DFT results

With DFT (PBEsol), we obtain for monoclinic LuSbO4 (C2/m, #12) (remark: doubtful) a hole mass (harmonic mean over directions) of 5.066 m_e. With HSEsol, we obtain for orthorhombic SrCaMn4Ge4 (Cmmm, #65) a calculated band gap of 0.00 eV. When ZrNi5 (AuBe5 type, F-43m) is measured, the band gap is 0 eV (a metal, no gap). Calculations on orthorhombic ZrNi5 (Cmmm, #65) with r²SCAN+rVV10 yield a calculated band gap of 0.00 eV. Calculations on monoclinic Zn5Ge (C2/m, #12) with hybrid DFT (HSE06) (remark: without LO-TO splitting) yield a top optical phonon of 196 cm-1. With r²SCAN+SOC, we obtain for tetragonal LiCu2BiS4 (I-42m, #121) (-0.75% biaxial strain parallel to (001)) a volume of 20.8 Å³/atom. Calculations on monoclinic PdSiS4 (C2/m, #12) with rVV10 (remark: without LO-TO splitting) yield a top optical phonon of 418 cm-1. Calculations on monoclinic ZnCd3As4O14 (C2, #5) with DFT (r2SCAN) yield a mean distance from Zn to its 5 nearest neighbours of 2.109 Å and a mean distance from Cd to its 5 nearest neighbours of 2.283 Å. With hybrid DFT (HSE06), we obtain for SrAl2Ga2S7 (P-1) a density of 2.842 g/cm³, a mean distance to the nearest neighbour of 2.300 Å, a lattice constant a of 6.828 Å, a lattice constant b of 9.898 Å, a lattice constant c of 9.899 Å and a mean distance from Ga to its 4 nearest neighbours of 2.283 Å. Calculations on orthorhombic Fr2Mn2BrCl5 (Amm2, #38) with PBEsol+SOC (remark: not the ground state) yield a largest spin moment on one atom of 4.420 μB and a largest orbital moment on one atom, in size of 0.005 μB. Calculations on orthorhombic W2CuAl (Pmmm, #47) (in the Ti2CuAl lattice) with HSE12 yield a density of states within about 0.2 eV of the Fermi level of 0.372 states/eV per atom and a mean Fermi velocity of 6.235 10⁵ m/s. Calculations on tetragonal MgAlGaSnAs4 (I-4, #82) (under an applied pressure of 3 GPa) with MACE-MPA-0 (machine-learned potential) yield a volume of 24.8 Å³/atom. With PET-MAD-S 1.6 (machine-learned potential), we obtain for tetragonal Hf4RhIn (P4/mmm, #123) (remark: without LO-TO splitting) a top optical phonon of 157 cm-1. With PET-OMat-S (machine-learned potential), we obtain for BeMg4SSe4 (R3m) a shear modulus (Hill average) of 17.98 GPa, a Young's modulus (Hill average) of 48.18 GPa, an elastic constant C11 of 75.63 GPa, an elastic constant C12 of 36.63 GPa, an elastic constant C13 of 32.52 GPa and an elastic constant C33 of 97.28 GPa. With DFT (PBEsol), we obtain for cubic ZrCr2Mn (F-43m, #216) a density of states within about 0.2 eV of the Fermi level of 0.706 states/eV per atom, a mean Fermi velocity of 3.943 10⁵ m/s, a shear modulus (Hill average) of 72.16 GPa, a Young's modulus (Hill average) of 194.0 GPa, an elastic constant C11 of 394.0 GPa and an elastic constant C12 of 114.6 GPa. With SevenNet-0 (machine-learned potential), we obtain for tetragonal Nb4CuSn (I422, #97) a bulk modulus of 196 GPa. In the lab, HfN (Fm-3m) shows a plasma energy of 8.01 eV (film, 295 K, Drude-Lorentz fit to published optical spectra) and a plasma energy of 7.3 eV (film, 295 K, Drude-Lorentz fit to published optical spectra). With DFT (PBEsol), we obtain for rocksalt HfN ((111) plane strained biaxially by +2%, remaining dimensions unchanged) a density of states within about 0.2 eV of the Fermi level of 0.310 states/eV per atom, a mean Fermi velocity of 10.60 10⁵ m/s, a Drude plasma energy (mean over directions) of 8.968 eV, a Drude plasma energy (in the basal plane) of 8.995 eV, a Drude plasma energy (along c) of 8.915 eV and a resistivity times mean free path, ρλ (mean over directions) of 6.772 10⁻¹⁶ Ω m². Calculations on tetragonal Pd5Ag (P4/mmm, #123) with hybrid DFT (HSE06) yield a lowest optical phonon at the zone centre (negative if imaginary) of 58.23 cm⁻¹. Calculations on SrMoF6 (C2/m) with DFT (LDA) (remark: doubtful: it includes the strain energy of another functional's geometry) yield an energy of formation of -3.40 eV/atom. Calculations on Ti5Pt3 (Im-3m) (on the lattice of Ti5Rh3) with hybrid DFT (HSE06) yield a density of states within about 0.2 eV of the Fermi level of 0.576 states/eV per atom. Calculations on monoclinic Hg3PClI2 (Pm, #6) with hybrid DFT (HSE06) yield an energy of formation of -0.40 eV/atom. As measured, unstrained NiFe (P4/mmm) has a volume of 11.49 Å³/atom (diffraction). With EAM (force field), we obtain for L10 NiFe (P4/mmm) (+1% biaxial strain in the (110) plane) a volume of 10.4 Å³/atom. Calculations on Y4O4I3Br (Cm) with HSE06+D3(BJ) yield a calculated band gap of 3.14 eV. With DFT (PBEsol), we obtain for triclinic InBiTa2O8 (P-1, #2) a volume of 12.7 Å³/atom. Calculations on tetragonal Li2BaSrSb2 (P-4m2, #115) with hybrid DFT (HSE06) yield an energy of formation of -0.90 eV/atom.